Computed values

NbOCl2Br (C2/m) / HSE06+D3(BJ) / calculated direct gap Eg,dir: 3.211 eV
NiAs-type magnesium telluride, +3% equibiaxial strain in (11-20), other strain components zero / HISS+SOC / calculated direct gap Eg,dir: 2.608 eV [measured: unstrained MgTe (F-43m): band gap = 3.5 eV (quoted in the Experimental column of Table 1)]
NbIrSn (F-43m), under biaxial strain of +0.8% in the (001) plane / HSE06 / calculated direct gap Eg,dir: 1.756 eV
ferroelectric lithium tantalate (R3c) / HSE06 / calculated direct gap Eg,dir: 4.917 eV [measured: smallest direct gap = 4.9 eV (298 K)]
BaSrScAsO6 (F-43m) / LDA / calculated direct gap Eg,dir: 3.196 eV
K2ZnTe2 (Ibam) / r²SCAN / calculated direct gap Eg,dir: 2.567 eV [measured: band gap = 3.0 eV (powder, optical)]
Sr2Ca2Bi2S (I4/mmm), -1.5% axial strain in the [001] direction / PBEsol / calculated direct gap Eg,dir: 0.648 eV
anatase (titanium dioxide) / DD-RSH-CAM / calculated direct gap Eg,dir: 4.869 eV [measured: smallest direct gap = 3.5 eV (anatase)]